Computed values

* L12 PtFe3 (Pm-3m), (111) surface, 8.6 Å film: PBEsol net spin moment 2.2 μ_B/atom
* NbS2Cl2 (C2/m, #12), neutral point defect V_Nb, 30-atom host supercell: PBE+D3(BJ) mean outward NN displacement Δr around the defect -0.011 Å, greatest distance moved by any host atom 0.386 Å
* ScInN2(010) slab (C2/m, #12), 6.5 Å thick film: PBEsol conduction band minimum below the vacuum level 4.1 eV
* pyrite-type ZnS2(001) slab, 9.0 Å thick film: MACE-MPA-0 (machine-learned potential) surface energy per unit area 0.2 J/m2
* B2AsSb (R3m), Ge substituting for Sb, 1 in 7: PET-OMat-S+D3(BJ) (machine-learned potential) energy of substitution -0.4 eV
* Ni2B(101) slab (I4/mcm, #140), 8.1 Å thick film: PBEsol density of electronic states g(E) within roughly 0.2 eV on either side of the Fermi level 0.634 states/eV per atom
* CdI2-type MgI2 (P-3m1), sheet, 3 layers: PBE+D3(BJ) conduction band minimum below the vacuum level 2.7 eV
* TaPO(010) slab (P21/c, #14), 11.4 Å thick film: PBE electron work function 4.6 eV
* Si3GeO8 (P2, #3): PBEsol+D3(BJ) (remark: doubtful: it includes the strain energy of another functional's geometry) E_f -2.6 eV atom⁻¹
* CsSbF6(11-20) slab (R-3, #148), 3.8 Å thick film: PBE conduction band minimum below the vacuum level 3.5 eV
* LaCu2(10-11) slab (P6/mmm, #191), 5.3 Å thick film: PBEsol mean distance to the closest neighbouring atom 2.547 Å, slab thickness between the outermost nuclei 3.119 Å, minimum interatomic distance 2.445 Å
* Li2GaPTe(110) slab (P4/mmm, #123), 5.1 Å thick film: r2SCAN calculated bandgap 0.0 eV
* Bi2Te3 (R-3m, #166), atomically thin sheet, 3 layers thick: PBE+D3(BJ) mean distance to the closest neighbouring atom 3.095 Å, thickness t measured between outermost atomic centres 27.83 Å, average layer spacing d_avg 10.14 Å
* B1 MgS(001) slab, 12.9 Å thick film: AM05 surface energy per unit area 0.5 J/m2
* zinc-blende SiC: PET-MAD-S 1.6+D3(BJ) (machine-learned potential) volume per atom 10 A^3/atom [observed: volume 10.35 Å³/atom (diffraction)]
* MgCd2ZnO4 (R3m, #160), neutral point defect Cd_Zn, 32-atom host supercell: PBEsol mean outward NN displacement Δr around the defect 0.170 Å, greatest distance moved by any host atom 0.244 Å
* zinc-blende InSb (F-43m), (110) surface, 9.4 Å film: PBE conduction band minimum below the vacuum level 3.9 eV [observed: electron affinity 4.59 eV (single crystal, (110) face, photoelectric threshold minus gap)]
* h-ZrRuP (P-62m), As substituting for P (next to 3 Ru and 6 Zr), 11.1% As: PBEsol density of electronic states g(E) within roughly 0.4 eV on either side of the Fermi level 0.528 states/eV per atom
* InGaSe2 (P-3m1), under -1.2% of biaxial strain in the (0001) plane: LDA+U calculated maximum gap around the Fermi energy 0.495 eV, calculated energy of the lowest unoccupied state relative to the highest occupied state 0.495 eV
* In3AlSb3P (Pmm2, #25): WC density of electronic states g(E) within roughly 0.4 eV on either side of the Fermi level 0.053 states/eV per atom
* tetragonal SnP(110) slab, 10.8 Å thick film: PBEsol electron work function 4.3 eV
* CdCl2-type CoCl2, atomically thin sheet, 3 layers thick: MS2 net spin moment 1.0 μ_B/atom
* In4Ga4SeS3Te4, atomically thin sheet: PBE E_f -0.4 eV atom⁻¹
* PdAl2 (Fm-3m, #225), neutral point defect N_i, 48-atom host supercell: r2SCAN (remark: doubtful) density of electronic states g(E) within roughly 0.4 eV on either side of the Fermi level 0.317 states/eV per atom
* GeSiC2 (P3m1, #156), neutral point defect C_Si (site 2 of 2), 32-atom cell, chemical potentials of the pure elements: r2SCAN (remark: doubtful: it includes the strain energy of another functional's geometry) E_f 4.6 eV
* BaAl4 (I4/mmm, #139), point defect Ge_Al (5-fold site), 1-in-20 doping, with +1.5% equibiaxial strain parallel to (001): PET-OMat-S (machine-learned potential) energy of substitution -0.3 eV
* stannite-type Cu2HgSnS4, neutral point defect S_Sn, 32-atom cell, chemical potentials of the pure elements: MACE-MPA-0 (machine-learned potential) E_f 2.5 eV
* W3Mo2N5 (P-6m2, #187), neutral point defect V_Mo, 40-atom host supercell: PBE+U density of electronic states g(E) within roughly 0.4 eV on either side of the Fermi level 0.460 states/eV per atom
* Zr2Rh (I4/mcm, #140), point defect Ni_Rh, 1/8 substitution: r2SCAN energy of substitution 0.8 eV
* TaVWN3 (P-6, #174): optB88-vdW density of electronic states g(E) within roughly 0.4 eV on either side of the Fermi level 0.564 states/eV per atom, isotropic shear modulus μ (Hill approximation) 144.4 GPa, polycrystalline Young's modulus (Hill) 371.7 GPa, elastic constant C11 463.7 GPa, elastic constant C12 237.2 GPa, elastic constant C13 149.8 GPa
* MoSiC2 (R3m, #160), neutral point defect O_i, 28-atom cell, chemical potentials of the pure elements: PBE E_f -0.2 eV
* GaAl5As6 (Pmm2, #25), point defect P_As (site 1 of 4), 1/12 substitution: rSCAN (remark: doubtful: it includes the strain energy of another functional's geometry) energy of substitution -0.2 eV